DFT results

[DFT (r2SCAN)] tetragonal CrB in I4_1/amd: density of states within about 0.2 eV of the Fermi energy = 0.497 states/eV per atom
[LAK] CoPt2HfSi4 in Pm, keeping the TiPt2CoSi4 lattice: density of states within about 0.2 eV of the Fermi energy = 0.267 states/eV per atom
[DFT (PBE)] PtSiCSn in P3m1, at 3 GPa: density of states within about 0.2 eV of the Fermi energy = 0.368 states/eV per atom
[DFT (PBE)] PtW in Pmma, keeping the WAg lattice: density of states within about 0.2 eV of the Fermi energy = 0.651 states/eV per atom, avg. Fermi velocity vF = 4.124 10⁵ m/s
[GFN1-xTB (tight binding)] ordered Sn0.5Si1.5GeC in Cm, -1% (001) biaxial strain: density of states within about 0.2 eV of the Fermi energy = 0.051 states/eV per atom, strain energy per atom = 1.990 meV atom⁻¹, average in-plane normal stress (+ tensile, − compressive) = -1.784 GPa
[DFT (PBEsol)] Sn2AgSb2 in P-3m1, P = 2 GPa: density of states within about 0.2 eV of the Fermi energy = 0.500 states/eV per atom
[PBE+D3] face-centered tetragonal In: density of states within about 0.2 eV of the Fermi energy = 0.441 states/eV per atom, avg. Fermi velocity vF = 14.90 10⁵ m/s, G_Hill = 5.21 GPa, polycrystalline Young's modulus (Hill) = 14.98 GPa, stiffness matrix element C11 = 46.75 GPa, stiffness matrix element C12 = 34.19 GPa; vs experiment: shear modulus = 3.73 GPa (face-centred tetragonal), Young's modulus = 10.79 GPa (tetragonal), C11 = 45.35 GPa (tetragonal, single crystal, 300 K, adiabatic), C12 = 40.06 GPa (bct, single crystal, 300 K)
[DFT (r2SCAN)] RuMoV2 in Fm-3m, P = 6 GPa: density of states within about 0.2 eV of the Fermi energy = 0.423 states/eV per atom
[DFT (PBEsol)] BiGaFe3 in R-3m, -0.8% (0001) biaxial strain: density of states within about 0.2 eV of the Fermi energy = 0.571 states/eV per atom, spin polarisation in the vicinity of the Fermi level = 9.21 %, highest spin moment of any atom = 2.128 Bohr magnetons
[DFT (PBEsol)] ordered W0.5Mo0.5N in Pmm2, -1.5% uniaxial deformation along [001]: density of states within about 0.2 eV of the Fermi energy = 0.522 states/eV per atom, avg. Fermi velocity vF = 5.461 10⁵ m/s
[DFT (LDA)] TaGeSi in I4mm, on the lattice of WGeSi: density of states within about 0.2 eV of the Fermi energy = 0.273 states/eV per atom, avg. Fermi velocity vF = 7.755 10⁵ m/s
[r2SCAN+rVV10] NbHfPb2O6 in P4/mmm: density of states within about 0.2 eV of the Fermi energy = 0.370 states/eV per atom
[DFT (PBEsol)] PbCa3 in Pm-3m (remark: doubtful: the average over energy may be far from the value at the Fermi level itself, and can even change the other way): density of states within about 0.2 eV of the Fermi energy = 0.665 states/eV per atom, avg. Fermi velocity vF = 1.754 10⁵ m/s
[SCAN] Nb: density of states within about 0.2 eV of the Fermi energy = 1.474 states/eV per atom, avg. Fermi velocity vF = 5.765 10⁵ m/s
[DFT (PBE)] ZrBaTe3 in P6_3/mmc: density of states within about 0.2 eV of the Fermi energy = 0.394 states/eV per atom, stiffness matrix element C11 = 45.70 GPa, stiffness matrix element C12 = 33.30 GPa, stiffness matrix element C13 = 15.85 GPa, stiffness matrix element C33 = 58.34 GPa, stiffness matrix element C44 = -13.81 GPa
[DFT (r2SCAN)] CoIr2Ru3 in P-3m1, +1.5% uniaxial deformation along [0001]: density of states within about 0.2 eV of the Fermi energy = 0.979 states/eV per atom, spin polarisation in the vicinity of the Fermi level = -5.42 %, highest spin moment of any atom = 1.929 Bohr magnetons
[DFT (PBEsol)] PdNi in R-3m: density of states within about 0.2 eV of the Fermi energy = 1.599 states/eV per atom, avg. Fermi velocity vF = 2.885 10⁵ m/s, spin polarisation in the vicinity of the Fermi level = -74.87 %, highest spin moment of any atom = 0.771 Bohr magnetons
[WC] α-Co: density of states within about 0.2 eV of the Fermi energy = 0.847 states/eV per atom, spin polarisation in the vicinity of the Fermi level = -62.67 %, highest spin moment of any atom = 1.657 Bohr magnetons; vs experiment: ordered moment = 1.71 μB (powder, for Co)
[RPBE] LuNi2B2C in I4/mmm: density of states within about 0.2 eV of the Fermi energy = 0.488 states/eV per atom
[DFT (PBE)] HfZrTiSe6, sheet, -1.2% biaxial strain in its plane (remark: doubtful): density of states within about 0.2 eV of the Fermi energy = 0.140 states/eV per atom
[DFT (PBEsol)] AuLa2Ge3Si3 in Amm2, P = 4 GPa: density of states within about 0.2 eV of the Fermi energy = 0.247 states/eV per atom
[LAK] PtTiSe4 in P2/m (remark: doubtful): density of states within about 0.2 eV of the Fermi energy = 0.086 states/eV per atom
[DFT (PBEsol)] ordered Ge0.2Si0.8C in R3m, P = 2.5 GPa: density of states within about 0.2 eV of the Fermi energy = 0.159 states/eV per atom
[DFT (LDA)] Cd3B2Sn3C2 in P-6m2 (remark: doubtful): density of states within about 0.2 eV of the Fermi energy = 0.254 states/eV per atom